Calculated properties

When TiW in Cmmm is calculated with PET-OMat-S (machine-learned potential), the E_form is -0.01 eV atom⁻¹.
When YIn3As2Br6 in No. 69 is calculated with WC, the E_form is -0.76 eV atom⁻¹.
We ran DFT (PBEsol) on Co2Ni in P-3m1 and found that its E_form is 0.00 eV atom⁻¹.
We ran MACE-MPA-0 (machine-learned potential) on MnCoGe in P63/mmc and found that its E_form is -0.22 eV atom⁻¹.
We ran r²SCAN+rVV10 on a sheet of SnGeSb4Te8 in Cm (1 layer) (remark: doubtful: it includes the strain energy of another functional's geometry) and found that its E_form is -0.07 eV atom⁻¹.
We ran PBE+D3(BJ) on a nanosheet of ZrTaS4 in No. 10 (1-layer) and found that its E_form is -1.27 eV atom⁻¹.
When Ge4SSe3 in No. 6 is calculated with r2SCAN meta-GGA (remark: doubtful: it includes the strain energy of another functional's geometry), the E_form is -0.21 eV atom⁻¹.
We ran DFT-LDA on a nanosheet of Mo2SSe3 in No. 8 (1-layer) (remark: doubtful: it includes the strain energy of another functional's geometry) and found that its E_form is -0.78 eV atom⁻¹.
We ran DFT (PBE) on Mg5Zn2O7 in No. 12 (remark: doubtful: it includes the strain energy of another functional's geometry) and found that its E_form is -2.32 eV atom⁻¹.
When Ni3Sn2Sb2 in No. 12 is calculated with MACE-MPA-0 (machine-learned potential), the E_form is -0.20 eV atom⁻¹.
We ran r2SCAN meta-GGA on VCoSi in No. 216 and found that its E_form is -0.55 eV atom⁻¹.
When Li8Se3SO16 in No. 1 is calculated with r2SCAN meta-GGA, the E_form is -1.68 eV atom⁻¹.
We ran DFT (PBE) on K9Te3HF2 in No. 164 (remark: doubtful: it includes the strain energy of another functional's geometry) and found that its E_form is -1.37 eV atom⁻¹.
When Sn4Te3S in No. 221 is calculated with r2SCAN meta-GGA, the E_form is -0.23 eV atom⁻¹.
We ran PBE+D3(BJ) on titanium trisulfide in No. 11 and found that its E_form is -1.14 eV atom⁻¹.
Measurements on MoTe2 (P21/m) find a formation enthalpy of -84 kJ/mol, or -0.2902 eV/atom (powder, 298.15 K, quoted from O'Hare and Hope). We ran PBE+D3(BJ) on 1T'-molybdenum ditelluride and found that its E_form is -0.26 eV atom⁻¹.
We ran SevenNet-l3i5 (machine-learned potential) on Sn3GeO8 in No. 10 and found that its E_form is -1.60 eV atom⁻¹.
When Hf2CO in No. 166 is calculated with DFT (PBE) (remark: doubtful: it includes the strain energy of another functional's geometry), the E_form is -1.78 eV atom⁻¹.
When SnSi4Ge5 in No. 82 is calculated with DFT (PBE) (remark: doubtful: it includes the strain energy of another functional's geometry), the E_form is 0.06 eV atom⁻¹.
In experiments on MoO3 (Pnma), the formation enthalpy is -745 kJ/mol (orthorhombic, 298 K). When alpha-molybdenum trioxide is calculated with rev-vdW-DF2, the E_form is -2.08 eV atom⁻¹.
We ran DFT (PBEsol) on CoNi2PdGe2Si2 in No. 6 and found that its E_form is -0.43 eV atom⁻¹.
When Hf8Zr4Al3Ga in No. 42 is calculated with PET-OMat-S (machine-learned potential), the E_form is -0.14 eV atom⁻¹.
We ran r2SCAN meta-GGA on GaAlSb2 in No. 26 and found that its E_form is -0.23 eV atom⁻¹.
When GeO2 (P42/mnm) is measured, the formation enthalpy is -580.2 kJ/mol (crII, 298.15 K). When tetragonal germanium dioxide is calculated with revPBE+D3(BJ) (remark: doubtful: it includes the strain energy of another functional's geometry), the E_form is -1.62 eV atom⁻¹.